Simulation summary

Compound & Symmetry & experiment & Functional & Result \\
\hline
rhombohedral LiLaTe$_{2}$ (lithium lanthanum telluride) & #166 & - & r2SCAN & volumetric mass density 5.184 g/cc; mean NN distance 3.158 Å; lattice constant a 4.567 Å; lattice parameter c 21.33 Å; ⟨d⟩ from the La site to its 6 NNs 3.227 Å \\
trigonal TiTa$_{2}$CN$_{2}$ & #156 & - & r2SCAN & volumetric mass density 11.60 g/cc; mean NN distance 2.196 Å; lattice constant a 2.965 Å; lattice parameter c 8.457 Å; ⟨d⟩ from the Ta site to its 6 NNs 2.220 Å \\
rhombohedral Sr$_{2}$CuAl intermetallic & #160 & - & r2SCAN & volumetric mass density 3.191 g/cc; mean NN distance 2.925 Å; lattice constant a 4.413 Å; lattice parameter c 24.60 Å; ⟨d⟩ from the Cu site to its 3 NNs 2.548 Å \\
orthorhombic ZrIrPtNi intermetallic & #47 & - & r2SCAN & volumetric mass density 14.88 g/cc; mean NN distance 2.731 Å; lattice constant a 3.839 Å; lattice constant b 3.887 Å; ⟨d⟩ from the Zr site to its 12 NNs 2.768 Å \\
AlZr3 & P63/mmc & AlZr3 (Pm-3m): density 5.971 g/cm³ (X-ray density) & r2SCAN & volumetric mass density 5.921 g/cc; mean NN distance 3.015 Å; lattice constant a 6.203 Å; lattice parameter c 5.062 Å; ⟨d⟩ from the Al site to its 12 NNs 3.084 Å \\
KAcPb2Se4 & I4/mmm & - & r2SCAN & volumetric mass density 6.623 g/cc; mean NN distance 3.118 Å; lattice constant a 6.284 Å; lattice parameter c 12.65 Å; ⟨d⟩ from the K site to its 6 NNs 3.178 Å \\
tetragonal Zr$_{4}$HfRu intermetallic & #123 & - & r2SCAN & volumetric mass density 8.464 g/cc; mean NN distance 2.989 Å; lattice constant a 3.263 Å; lattice parameter c 11.88 Å; average distance from the Zr site to its first coordination shell 3.141 Å \\
orthorhombic IrNiCu$_{2}$Al$_{4}$ intermetallic & #47 & - & r2SCAN & volumetric mass density 7.882 g/cc; mean NN distance 2.533 Å; lattice constant a 2.933 Å; lattice constant b 5.876 Å; lattice parameter c 5.941 Å; ⟨d⟩ from the Ir site to its 14 NNs 2.729 Å \\
cubic Sr$_{2}$AlNbO$_{6}$ (strontium aluminum niobium oxide) & #225 & a = 7.779 Å (295 K, X-ray powder diffraction) & HSE06 & volumetric mass density 5.533 g/cc; mean NN distance 2.087 Å; lattice constant a 7.772 Å; ⟨d⟩ from the Nb site to its 6 NNs 1.971 Å \\
monoclinic La$_{2}$CoRh$_{2}$Ni intermetallic & #12 & - & PBEsol & volumetric mass density 9.909 g/cc; mean NN distance 2.708 Å; lattice constant a 8.862 Å; lattice constant b 5.417 Å; lattice parameter c 5.105 Å; cell angle beta (conventional cell) 124.7 deg \\
hexagonal VTiGe (vanadium titanium germanide) & #189 & - & r2SCAN & volumetric mass density 6.273 g/cc; mean NN distance 2.552 Å; lattice constant a 6.841 Å; lattice parameter c 3.359 Å; ⟨d⟩ from the V site to its 11 NNs 2.818 Å \\
orthorhombic Ag$_{2}$HgPbS$_{2}$Se$_{2}$ & #42 & - & r2SCAN & volumetric mass density 6.463 g/cc; mean NN distance 2.566 Å; lattice constant a 8.337 Å; lattice constant b 8.578 Å; lattice parameter c 12.15 Å; ⟨d⟩ from the Pb site to its 4 NNs 2.623 Å \\
orthorhombic MoGe (molybdenum germanide) & #63 & - & r2SCAN & volumetric mass density 9.083 g/cc; mean NN distance 2.499 Å; lattice constant a 3.146 Å; lattice constant b 9.103 Å; lattice parameter c 4.305 Å; ⟨d⟩ from the Ge site to its 9 NNs 2.660 Å \\
trigonal ordered Hg$_{0.5}$Mg$_{0.5}$Se & #156 & - & r2SCAN & volumetric mass density 5.689 g/cc; mean NN distance 2.615 Å; lattice constant a 4.301 Å; lattice parameter c 13.95 Å; ⟨d⟩ from the Mg site to its 4 NNs 2.594 Å \\
hexagonal MgZn$_{2}$Se$_{3}$ (magnesium zinc selenide) & #186 & - & r2SCAN & volumetric mass density 4.537 g/cc; mean NN distance 2.472 Å; lattice constant a 4.065 Å; lattice parameter c 20.05 Å; ⟨d⟩ from the Zn site to its 4 NNs 2.474 Å \\
orthorhombic Ba$_{2}$SrSiCl$_{2}$ & #71 & - & r²SCAN+rVV10 & volumetric mass density 3.795 g/cc; mean NN distance 3.166 Å; lattice constant a 4.779 Å; lattice constant b 6.331 Å; lattice parameter c 13.34 Å; ⟨d⟩ from the Ba site to its 2 NNs 3.166 Å \\